First-principles data

According to NEVPT2, MgHfF₆ (space group Fm3̄m) (ion: Ni2+, site: Mg) has an energy of Ni²⁺'s ³T2 band of 0.83 eV, an energy of Ni²⁺'s ³T1(F) band of 1.44 eV and an energy of Ni²⁺'s ³T1(P) band of 3.14 eV.
According to HSE06+D3, Bi3SbO7 (space group P-1) has a magnetic moment of 0.00 μB per atom.
According to r2SCAN+U+rVV10, MnNbOF₅·4H₂O (space group P2₁) has a formation energy of -1.93 eV per atom.
According to r2SCAN, Ti₃N₂ (space group R3̄c) (remark: −2.48 eV on another face) has an adsorption energy of OH by r2SCAN of -2.91 eV.
According to r2SCAN+rVV10, the K₂HfSe₃ (101̄) surface (space group C2/m) has a surface energy of 0.33 J/m².
According to r2SCAN, PrFe₄B₄ (space group P4₂/n) (remark: 4f moments left out) has a largest atomic moment of 1.85 μB, a magnetisation of 0.00 T, a size of the spin polarisation at Fermi level of 0.00 % and a lead of parallel spins over the best other order of -119 meV per magnetic atom.
According to r2SCAN, the neutral Co vacancy in Co₂Al₅ (space group P6₃/mmc) has a change of the net moment by a vacancy of 0.00 μB.
According to r2SCAN, the zincblende zinc sulfide (110) surface (remark: on (110), next to S and Zn) has a barrier to splitting gaseous H2 in r2SCAN of 1.073 eV, a barrier to splitting adsorbed H2 in r2SCAN of 1.14 eV, a transition-state energy for splitting H2 in r2SCAN of 1.07 eV and an energy of H2's fragments side by side in r2SCAN of 0.83 eV.
According to r2SCAN, lanthanum monogermanide (space group Cmcm) has a shear modulus of 36 GPa and a Young's modulus of 91 GPa.
At the r2SCAN level, the Sr₃Cu₃Zn (010) surface (space group Cmcm) (remark: on (010), next to Cu and Sr) shows a barrier to splitting gaseous H2 in r2SCAN of 0.083 eV, an energy of H2's fragments side by side in r2SCAN of -1.12 eV and a transition-state energy for splitting H2 in r2SCAN of 0.08 eV.
At the r2SCAN+rVV10 level, LaGaSi (space group I4₁md) shows a shear modulus of 56 GPa and a Young's modulus of 137 GPa.
According to r2SCAN+rVV10, Pb₁₅CoS₄₈ (space group Cm) has a formation energy of -0.24 eV per atom.
At the r2SCAN level, Ba₂NiUO₆ (space group Fm3̄m) (remark: the magnetic order is undecided) shows a largest atomic moment of 1.62 μB, a magnetisation of 0.00 T and a lead of parallel spins over the best other order of 0.0 meV per magnetic atom.
According to r2SCAN+rVV10, the (116) surface of CuAlSnSe4 (space group I-4) (remark: may be polar) has a surface energy of 0.69 J/m².
At the r2SCAN, against HSE06's band edges level, Si-site Cr in rankinite (tricalcium disilicate) shows a defect's donor level, below the conduction-band bottom of 3.80 eV, a defect's acceptor level, above the valence-band top of 4.63 eV and a defect's deepest level, from the nearer band edge of 2.37 eV.
According to B3LYP, Pb7BeTi8O24 (space group Pm) has a formation energy of -2.60 eV per atom.
According to r2SCAN, the (110) surface of Mg2Si5N8 (space group Pmn21) has an ionization energy of 5.66 eV.
Experiment gives Ag3AsO4 (P-43n) a band gap of 1.6 eV (powder). According to HSE06, Ag3AsO4 (space group P-43n) has a calculated least direct gap of 1.38 eV.
At the r2SCAN level, HfPtAl (space group P6̄2m) shows a magnetic moment of 0.00 μB per atom.
At the r2SCAN level, the (110) surface of Ba2ScPaO6 (space group Fm-3m) shows a surface energy of 1.16 J/m².
According to r2SCAN, calcium dodecaboride (space group Fm3̄m) has a density of 2.67 g/cm³, a cohesive energy of 6.02 eV/atom and a states at Fermi level of 0.013 per eV per atom.
At the PBEsol level, the (100) surface of Zr2CoP (space group P21/m) (no spin) shows a work function of 3.85 eV.
At the r2SCAN level, Na2CN2 (space group C2/m) shows a calculated band gap of 3.82 eV.
According to r2SCAN, the zinc peroxide (211) surface (space group Pa3̄) (remark: may be polar) has a surface energy of 1.17 J/m².